Task: estimate the MACE-MPA-0 (machine-learned potential) result for O5VW (space group Pmn2_1).
Answer: volume per atom 13.5 Å3/atom

Task: estimate the vdW-DF-cx result for HgPSe3 (space group C2/m).
Answer: volume per atom 25.3 Å3/atom
As measured, HgPSe3 (C2/c) has a volume of 25.06 Å³/atom (diffraction).

Q: What does PET-OMat-S (machine-learned potential) give for σ-dinickel diphosphate (biaxially strained by -1% in the (001) plane) (remark: not the ground state)?
A: The volume per atom is 10.6 Å3/atom.
When unstrained Ni2P2O7 (P21/c) is measured, the volume is 10.68 Å³/atom (diffraction).

Q: What does DFT (PBEsol) give for CoFeNiPd (space group Pmmm) (under uniaxial strain of -1% in the [100] direction)?
A: The volume per atom is 11.7 Å3/atom.